| Crystal | Symmetry | Functional | Result | measured |
|---|---|---|---|---|
| C2H2O4·2H2O | P21/c | r²SCAN+rVV10 | volume per atom 8.2 Å³/atom | volume 8.74 Å³/atom (100 K, diffraction) |
| Sr5Ga2Sb | I4/mcm | r²SCAN | average Bader volume of Sr 24.7 Å^3; average Bader volume of Ga 44.6 Å^3; average Bader volume of Sb 63.0 Å^3 | - |